{"compound": "Au4MnSc", "space_group": "#12", "method": "DFT-PBE", "ΔEf [eV per atom]": -0.46}
{"compound": "beta-Ge3N4", "space_group": "P63/m", "system": "(0001) surface, 7.7 Å film", "method": "DFT-PBE", "remark": "doubtful: it includes the strain energy of another functional's geometry", "surface energy σ [J/m^2]": 1.96}
{"compound": "SnCdS3", "space_group": "#160", "method": "PBE+D3(BJ)", "a-axis length [Å]": 3.844, "lattice parameter c [Å]": 25.30, "theoretical density [g/cc]": 5.037, "mean NN distance [Å]": 2.565, "mean interlayer d-spacing [Å]": 8.432}
{"compound": "ordered GaAs0.5Sb0.5(11-20) surface", "space_group": "#156", "system": "slab thickness = 8.4 Å", "method": "r2SCAN+D3(BJ)-ATM", "surface energy σ [J/m^2]": 0.58}
{"compound": "ordered HfRuAs0.5P0.5", "space_group": "#174", "system": "Pb dopant on an As site (Pb_As) (next to 6 Hf and 3 Ru), substituted fraction x = 1/6", "method": "DFT (LDA)", "a-axis length [Å]": 6.433, "lattice parameter c [Å]": 7.661, "average distance from the dopant site to its 9 nearest neighbors [Å]": 2.783, "ΔV_atom/V_atom [%]": 1.751}
{"compound": "face-centered cubic platinum", "lab value": "volume = 15.09 Å³/atom (diffraction)", "method": "rSCAN", "V/N [Å³/atom]": 15.3}
{"compound": "Ta4As3P", "space_group": "C2", "method": "DFT (r2SCAN)", "a-axis length [Å]": 4.829, "b-axis lattice constant [Å]": 11.62, "lattice parameter c [Å]": 4.829}
{"compound": "β-iron tetraphosphide(001) surface", "space_group": "#15", "system": "slab thickness = 19.2 Å", "method": "DFT (LDA)", "remark": "doubtful", "work function Φ [eV]": 5.44}
{"compound": "MnLaSi2(001) surface", "space_group": "#63", "system": "slab thickness = 8.0 Å", "method": "DFT-PBEsol", "mean NN distance [Å]": 2.513, "film thickness (nucleus to nucleus) [Å]": 6.230, "shortest interatomic contact [Å]": 2.305}
{"compound": "B20 GaPt", "lab value": "formation enthalpy = -114.6 kJ/mol, or -0.5939 eV/atom (298 K, direct synthesis calorimetry)", "method": "DFT (LDA)", "remark": "doubtful: it includes the strain energy of another functional's geometry", "ΔEf [eV per atom]": -0.64}
{"compound": "wurtzite indium monoarsenide(11-20) surface", "system": "slab thickness = 6.4 Å", "method": "DFT (LDA)", "mean NN distance [Å]": 2.593, "film thickness (nucleus to nucleus) [Å]": 4.718, "shortest interatomic contact [Å]": 2.572}
{"compound": "CuPt-ordered GaP0.5As0.5(11-20) surface", "space_group": "#160", "system": "slab thickness = 4.0 Å", "lab value": "GaP0.5As0.5 (alloy, F-43m): smallest direct gap = 2.04 eV (polycrystal, 1e+17 carriers per cm³, 300 K, electroreflectance)", "method": "DFT-PBE", "calculated direct gap Eg,dir [eV]": 1.890}
{"compound": "corundum-type In2O3", "space_group": "R-3c", "system": "(0001) surface, 7.3 Å film", "lab value": "In2O3 (Ia-3): ionisation energy = 8.15 eV", "method": "HSE06@PBE", "valence band maximum below the vacuum level [eV]": 7.63}
{"compound": "ordered CdI1.5Cl0.5", "space_group": "#166", "system": "2D form, layer count 1", "method": "optB86b-vdW", "remark": "doubtful: it includes the strain energy of another functional's geometry", "ΔEf [eV per atom]": -0.90}
{"compound": "B3 aluminum monophosphide", "system": "S dopant on a P site (S_P), substituted fraction x = 1/27", "method": "DFT (r2SCAN)", "a-axis length [Å]": 5.467, "average distance from the dopant site to its 4 nearest neighbors [Å]": 2.438, "ΔV_atom/V_atom [%]": -0.357}
{"compound": "carbon", "system": "N on a lattice site (N_C) in a sheet, +1.5% in-plane biaxial strain, 12.5% N doping", "method": "SCC-DFTB+LJ (tight binding)", "calculated width of the largest electronic gap close to EF [eV]": 0.517, "calculated energy gap between occupied and unoccupied states [eV]": 0.000}
{"compound": "nickel diselenide", "space_group": "#205", "system": "P dopant on a Se site (P_Se), substituted fraction x = 1/16", "method": "DFT-PBEsol", "a-axis length [Å]": 5.810, "average distance from the dopant site to its 4 nearest neighbors [Å]": 2.330, "ΔV_atom/V_atom [%]": -1.078}
{"compound": "BiSb3Se2Te4", "space_group": "#8", "system": "2D form, layer count 1", "method": "DFT (LDA)", "remark": "doubtful: it includes the strain energy of another functional's geometry", "ΔEf [eV per atom]": -0.14}
{"compound": "anhydrous calcium sulfate(110) surface", "space_group": "#216", "system": "slab thickness = 12.0 Å", "method": "PBE+D4", "remark": "doubtful: it includes the strain energy of another functional's geometry", "surface energy σ [J/m^2]": 0.19}
{"compound": "InMg4Sb", "space_group": "#166", "method": "DFT-PBEsol", "a-axis length [Å]": 4.752, "lattice parameter c [Å]": 23.82}
{"compound": "MgZnPI", "space_group": "P3m1", "system": "(11-20) surface, 6.4 Å film", "method": "DFT-PBEsol", "surface energy σ [J/m^2]": 0.37}
{"compound": "YLaGeO5", "space_group": "#7", "method": "optB88-vdW", "remark": "doubtful: it includes the strain energy of another functional's geometry", "ΔEf [eV per atom]": -3.14}
{"compound": "ordered W0.5Mo0.5Si2(110) surface", "space_group": "#12", "system": "slab thickness = 8.9 Å", "method": "RPBE", "near-Fermi-level density of states (DOS, window half-width ≈ 0.2 eV) [states/eV per atom]": 0.477}
{"compound": "Na4SiGeO6", "space_group": "Cm", "method": "DFT-PBE", "mean nearest-neighbour (NN) separation for oxygen [Å]": 1.687}
{"compound": "ordered Mg0.2Cd0.4Zn0.4Te(010) surface", "space_group": "#44", "system": "slab thickness = 8.9 Å", "method": "DFT (r2SCAN)", "valence band maximum below the vacuum level [eV]": 5.56}
{"compound": "ordered NbW0.5Mo0.5", "space_group": "#25", "system": "Pb dopant on a Nb site (Pb_Nb) (site 2 of 4), doped with 12.5% lead", "method": "DFT-PBE", "near-Fermi-level density of states (DOS, window half-width ≈ 0.4 eV) [states/eV per atom]": 0.631}
{"compound": "diamond cubic Si", "space_group": "Fd-3m", "system": "(001) surface, 8.2 Å film, hydrogen-capped", "method": "DFT-PBEsol", "surface formation energy with respect to the bulk and H2 molecules [J/m^2]": 0.494}
{"compound": "ordered Ga0.75Al0.25N(11-20) surface", "space_group": "#156", "system": "slab thickness = 8.0 Å", "method": "DFT-PBEsol", "electron affinity [eV]": 4.09}
{"compound": "zircon-type thorium(IV) silicate(110) surface", "system": "slab thickness = 10.1 Å", "method": "DFT-PBEsol", "surface energy σ [J/m^2]": 1.16}
{"compound": "ordered In0.75Al0.25P", "space_group": "#111", "system": "Pb dopant on an Al site (Pb_Al), -2.4% (001) epitaxial strain, dopant fraction 1/4", "method": "r2SCAN+rVV10", "substitution energy [eV]": 2.68}
{"compound": "2H-SnS2", "space_group": "P-3m1", "lab value": "formation enthalpy = -167 kJ/mol (298 K)", "method": "DFT (LDA)", "remark": "doubtful: it includes the strain energy of another functional's geometry", "ΔEf [eV per atom]": -0.52}
{"compound": "Tl2CO(11-20) surface", "space_group": "#156", "system": "slab thickness = 7.7 Å", "method": "DFT (LDA)", "calculated electronic band gap [eV]": 0.00}